Computed values

Cs3SO4F (P-43m) / GGA-PBEsol / calculated band gap: 4.61 eV
In2S3 (R-3c), +3% shear deformation between [0001] and [1-100] / evGW0@r2SCAN / calculated band gap: 1.49 eV; vs measured: unstrained In2S3 (I41/amd): band gap 2.12 eV (powder, optical characterisation)
HfCuAg (I4mm), at the lattice parameters of HfAuAg / HSE12s / calculated band gap: 0.00 eV
Mg2Si2Bi3Sb (C2) / GGA-PBEsol / calculated band gap: 0.00 eV
ordered HgS0.25Se0.75 (Cm) / vdW-DF2 / calculated band gap: 0.00 eV
Zr3GeO8 (I-42m), (110) in-plane biaxial strain of +1% / HSE06 hybrid DFT / calculated band gap: 5.63 eV
CaAl2Si2-type BaCd2As2, at 2 GPa / DFT-LDA / calculated band gap: 0.32 eV; vs measured: BaCd2As2 (CaAl2Si2-type trigonal, P-3m1) at ambient pressure: band gap 0.4 eV (ceramic, four-probe electrical resistivity versus temperature)
In2GaAl3N6 (P31m) / GW (G0W0@PBEsol) / calculated band gap: 2.66 eV
zincblende CdS / DFT-LDA / calculated band gap: 0.80 eV; vs measured: band gap 2.42 eV (sphalerite, 298 K)
ScZr3 (Pmm2), on the lattice of YZr3 / sX-LDA / calculated band gap: 0.00 eV
InAl5AsSb5 (P3m1), (11-20) in-plane biaxial strain of +1.5% / r2SCAN meta-GGA / calculated band gap: 0.69 eV
Sc2ZnSnO6 (R3), under uniaxial strain of -2% in the [0001] direction / DD-r2SCANH / calculated band gap: 5.88 eV
RbInO2 (R-3m), under uniaxial strain of +3% in the [0001] direction / r2SCAN+rVV10 / calculated band gap: 2.70 eV
KLi2SbS4 (I-42m) / GGA-PBEsol / calculated band gap: 1.99 eV
Pd5AgSe (P4/mmm) / PBEsol+DMFT / calculated band gap: 0.00 eV
CdZn6O7 (R3m) / HSE06 hybrid DFT / calculated band gap: 1.65 eV
SO3 (P21/c), +1.5% shear strain between [001] and [010] / HSE06+D3(BJ) / calculated band gap: 7.78 eV
WC-type ZrTe, under uniaxial strain of +1.5% in the [11-20] direction / N12-SX / calculated band gap: 0.00 eV
ordered Sn0.5Ge0.5Se0.5Te0.5 (P4mm), at 3 GPa / SOGGA11 / calculated band gap: 0.00 eV
Sc2Zr2Cu (I4/mmm) / r2SCAN meta-GGA / calculated band gap: 0.00 eV
LiAgLuBiTe4 (P2/m) / CAM-B3LYP+SOC / calculated band gap: 2.09 eV
Fr2KScBr2Cl4 (I4/mmm) / TASK / calculated band gap: 4.85 eV
GaB4P4Sb (I-4) / DD-r2SCANH / calculated band gap: 1.66 eV
Li2TaBiO6 (R3), (0001) in-plane biaxial strain of +1.5% / M06-HF / calculated band gap: 9.19 eV
GaAl2N3 (Immm), (010) in-plane biaxial strain of +1.5% / HSEsol / calculated band gap: 3.88 eV; vs measured: GaAl2N3 (alloy, P63mc): band gap 4.87 eV (film, optical transmittance and reflectance)
B3NP2 (Imm2) / M11-L / calculated band gap: 1.05 eV
MgCu2SiS3Se (Cm) / GGA-PBEsol / calculated band gap: 1.42 eV
Pd7Hg (Fm-3m) / DFT-LDA / calculated band gap: 0.00 eV
TiTa3Si2 (Fmm2), (001) biaxial strain, ε_∥ = +1.5%, ε_⊥ = 0 / GGA-PBEsol / calculated band gap: 0.00 eV
Mg3Nb2O8 (C2/m), uniaxial strain ∥ [001]: -4.5%, transverse dimensions constant / HISS / calculated band gap: 6.98 eV
ThSi2-type YSi2 (I41/amd), (110) in-plane biaxial strain of -1.5% / optB88-vdW / calculated band gap: 0.00 eV; vs measured: unstrained YSi2 (phase not stated): band gap 0 eV (metallic, no gap)
AgCuIn2Se2S2 (P1) / M05-2X / calculated band gap: 3.57 eV